DFT results

Within GFN1-xTB (tight binding), ordered W0.75Mo0.25Se2 [P-6m2] is found to have a mean atomic volume of 19.0 Å³ per atom.
CdSSeZn [P3m1] ((11-20) biaxial strain, ε = +1.5%) was studied in r²SCAN, where its mean atomic volume equals 24.4 Å³ per atom.
Within GGA-PBE, Mn5Ni8Sn3 [R-3m] is found to have a net magnetization of 1.31 Bohr magnetons per atom.
A sheet of PtSe2 (+0.5% uniaxial strain in its plane, at right angles to a shortest lattice vector) was studied in GFN1-xTB (tight binding), where its mh* (harmonic average over directions) equals 2.070 m_0, its E_strained − E_unstrained equals 0.145 meV per atom and its uniaxial stress (tension positive) equals 0.233 N/m.
CNZr2 [P4/mmm] (-3% uniaxial strain parallel to [001]) was studied in r²SCAN, where its mean atomic volume equals 12.3 Å³ per atom.
ordered ZnS0.5Se0.5 [P-4m2] was studied in LDA, where its lowest zone-centre optic mode frequency (negative when imaginary) equals 81.00 1/cm.
Within GGA-PBE, HgKSb [P63/mmc] is found to have a heat of formation of -0.37 eV per atom.
Within rev-vdW-DF2, AsFPb2 [Pmn21] (lattice fixed to that of Sn2AsF) is found to have a nearest-neighbor distance averaged over all atoms of 2.574 Å and an average Pb-site bond length (first coordination sphere) of 2.613 Å.
PbVN2 [R-3m] (at 4 GPa) was studied in GGA-PBEsol, where its mean atomic volume equals 12.2 Å³ per atom.
STeW [R3m] was studied in PBE+D3(BJ), where its lattice parameter along the a axis equals 3.324 Å, its c equals 19.13 Å, its crystal density equals 9.344 g/cc, its nearest-neighbor distance averaged over all atoms equals 2.523 Å, its distance from tellurium to the closest atom in its first coordination shell equals 2.720 Å and its maximum first-shell bond length around tellurium equals 2.720 Å.
Within PET-MAD-S 1.6 (machine-learned potential), B2Na4O5 [C2/c] ((100) biaxial strain, ε = +1%) is found to have a mean atomic volume of 11.3 Å³ per atom. In experiments on unstrained B2Na4O5 (C2/c), the volume is 11.42 Å³/atom (diffraction).
AlInSeTe [P3m1] was studied in rev-vdW-DF2, where its crystal density equals 4.746 g/cc, its nearest-neighbor distance averaged over all atoms equals 2.663 Å, its lattice parameter along the a axis equals 4.054 Å and its mean distance between the aluminum site and the 4 closest atoms equals 2.633 Å.
GeTe [Pnma] was studied in r²SCAN (remark: doubtful: it includes the strain energy of another functional's geometry), where its relative energy E_rel (reference: R3m structure) equals 23.45 meV per atom.
CNNbTa [P3m1] (+2.4% uniaxial strain parallel to [0001]) was studied in r²SCAN, where its mean atomic volume equals 11.3 Å³ per atom.
Within LDA, HfSSe [P3m1] is found to have a mean atomic volume of 22.0 Å³ per atom.
Bi4O12Ti3 [C2/m] ((001) biaxial strain, ε = +0.8%) was studied in PET-OMat-S (machine-learned potential), where its E_strained − E_unstrained equals 0.878 meV per atom and its average in-plane stress (tensile positive) equals 1.266 GPa.
Within LDA, FeNiPdPt [Pmmm] is found to have a mean atomic volume of 12.7 Å³ per atom.
Within SCAN, AlO6Sr2Ta [P4/mmm] ((001) biaxial strain, ε = +1.5%) (remark: doubtful) is found to have an average electron effective mass of 0.44 m_0.
Within r2SCAN+D3(BJ), Cl2Se3 [P21/c] (-1.2% uniaxial strain parallel to [100]) is found to have an average electron effective mass of 0.86 m_0.
15R-SiC [R3m] (+1.5% shear strain between [0001] and [11-20]) was studied in GFN1-xTB (tight binding), where its mh* (harmonic average over directions) equals 0.917 m_0. Experimentally, unstrained SiC (α, hexagonal, P63mc) has a hole mass of 1 m_e.
Within SevenNet-l3i5 (machine-learned potential), CaHf3O9Sr2 [P4/mmm] is found to have a heat of formation of -3.33 eV per atom.
Within GGA-PBEsol, tetragonal F2HK (-0.75% uniaxial strain parallel to [110]) is found to have a ⟨ε⊥⟩ of 0.170 %.
Within PBEsol+D3(BJ), ordered GaSe0.25S0.75 [P3m1] is found to have a calculated direct band gap of 1.278 eV.
NbO8Ti2Zr [P-1] was studied in LDA (VWN), where its net magnetization equals 0.00 Bohr magnetons per atom.
Within r2SCAN+rVV10, ordered Sn0.5Ge0.5O [P4mm] is found to have a heat of formation of -1.26 eV per atom.
Within GGA-PBE, CLi2S3 [C2/m] is found to have a crystal density of 1.723 g/cc, a nearest-neighbor distance averaged over all atoms of 1.994 Å, a lattice parameter along the a axis of 11.46 Å, a b lattice parameter of 6.128 Å, a c of 6.994 Å and a conventional-cell β of 106.8 deg.
CO8Si2Sn [Immm] was studied in GGA-PBEsol, where its average electron effective mass equals 0.37 m_0.
Within GGA-PBE, ordered Sn0.125Ge0.125Si0.75 [P-42m] is found to have a lattice parameter along the a axis of 5.644 Å, a c of 5.655 Å, a crystal density of 3.317 g/cc and a nearest-neighbor distance averaged over all atoms of 2.422 Å.
Within r²SCAN, Cs2Se [Pnma] (starting from the orthorhombic Pnma phase) is found to have a mean atomic volume of 44.9 Å³ per atom.
CdCsI3 [Pm-3m] was studied in SevenNet-0 (machine-learned potential), where its longitudinal sound velocity vl (polycrystalline) equals 2.590 km s⁻¹, its transverse sound velocity vt of the polycrystalline aggregate equals 1.336 km s⁻¹ and its elastic Debye temperature θD equals 126.1 K.
Within PET-OMAD-S (machine-learned potential), O6Pb2TaY [Amm2] ([010] axis strained by +4.5%, remaining dimensions unchanged) is found to have an E_strained − E_unstrained of 12.97 meV per atom and a tension-positive uniaxial stress of 5.738 GPa.
Within r²SCAN, MoSTaTe3 [P3m1] is found to have a near-Fermi-level density of states (DOS, window half-width ≈ 0.2 eV) of 0.567 states/eV per atom.